Computed values

We ran PBE0 on trigonal ScGaAlN<sub>3</sub> in P3m1 (in the unit cell of ScInAlN<sub>3</sub>) and found that its calculated smallest direct gap is 3.906 eV.

We ran r²SCAN+rVV10 on orthorhombic palladium diselenide and found that its density of states within about 0.4 eV of the Fermi energy is 0.545 states/eV per atom.

When Nb2TiC in P63/mmc is calculated with DFT-PBE, the mean atomic volume is 15 Å^3/atom.

When orthorhombic TiV<sub>2</sub>NbO<sub>8</sub> in Immm (+0.75% shear, axes [100] and [001]) is calculated with SevenNet-0 (machine-learned potential), the strain energy E<sub>s</sub> is 0.130 meV atom⁻¹ and the τ is 0.504 GPa.

We ran DFT-r2SCAN on Ge2InSb3Te4Se4 in Cm and found that its density of states within about 0.4 eV of the Fermi energy is 0.207 states/eV per atom.

We ran DFT-PBE on L12 La<sub>3</sub>In (ε<sub>biax</sub> = +1% in the (110) plane) (remark: without LO-TO splitting) and found that its highest-frequency Γ mode without LO–TO splitting is 101 cm⁻¹.

We ran PBE+U on tetragonal Sr<sub>2</sub>TiSnO<sub>6</sub> in P4/mmm and found that its calculated smallest direct gap is 2.833 eV.

We ran DFT-PBE on Pt5InP in P4/mmm (+1% biaxial strain in the (110) plane, other dimensions held) and found that its density of states within about 0.2 eV of the Fermi energy is 0.206 states/eV per atom, its strain energy E<sub>s</sub> is 4.591 meV atom⁻¹ and its average of the two in-plane principal stresses (tension taken as positive) is 4.459 GPa.

We ran DFT-PBE on orthorhombic Ag<sub>2</sub>Cd in Immm (ε<sub>biax</sub> = +1.2% in the (001) plane) and found that its density of states within about 0.2 eV of the Fermi energy is 0.296 states/eV per atom and its average of the two in-plane principal stresses (tension taken as positive) is 1.282 GPa.

When monoclinic CsLiMoO<sub>4</sub> (cesium lithium molybdate) in Cm is calculated with DFT-r2SCAN (remark: doubtful: it includes the strain energy of another functional's geometry), the formation enthalpy is -2.2 eV atom⁻¹.

We ran DFT-r2SCAN on orthorhombic NaInS<sub>2</sub> in Pna2<sub>1</sub> (remark: without LO-TO splitting) and found that its highest-frequency Γ mode without LO–TO splitting is 346 cm⁻¹. As measured, NaInS2 (rhombohedral layered, R-3m) has a highest zone-centre phonon of 293 cm⁻¹ (film, 300 K, Raman).

When orthorhombic Na<sub>2</sub>LiS<sub>3</sub> in Amm2 (at a pressure of 4.5 GPa) is calculated with PET-OMat-S+D3(BJ) (machine-learned potential), the mean atomic volume is 18 Å^3/atom.

When rhombohedral LiAsO<sub>3</sub> (lithium metaarsenate) in R-3c (ε<sub>biax</sub> = +1.5% in the (0001) plane) is calculated with DFT-PBEsol, the mean atomic volume is 11 Å^3/atom. In the lab, unstrained LiAsO3 (R-3) shows a volume of 9.48 Å³/atom (diffraction).

We ran RPBE on rhombohedral Sc<sub>2</sub>O<sub>3</sub> (scandia) in R-3c (in the unit cell of Y<sub>2</sub>O<sub>3</sub>) and found that its calculated smallest direct gap is 3.673 eV. When unstrained Sc2O3 (Ia-3) is measured, the band gap is 5.7 eV.

When monoclinic NaFeO<sub>2</sub> (sodium ferrite) in C2/m (+1.5% biaxial strain in (001), no Poisson relaxation) is calculated with LAK, the maximum spin magnetic moment on a single atom is 4.129 Bohr magnetons. Experimentally, unstrained NaFeO2 (β, Pna21) has an ordered moment of 4.2 μB (for Fe, 290 K).

When trigonal PtTe<sub>2</sub> (platinum ditelluride) in P-3m1 is calculated with r²SCAN+rVV10, the mean atomic volume is 25 Å^3/atom. As measured, it has a volume of 24.43 Å³/atom (diffraction).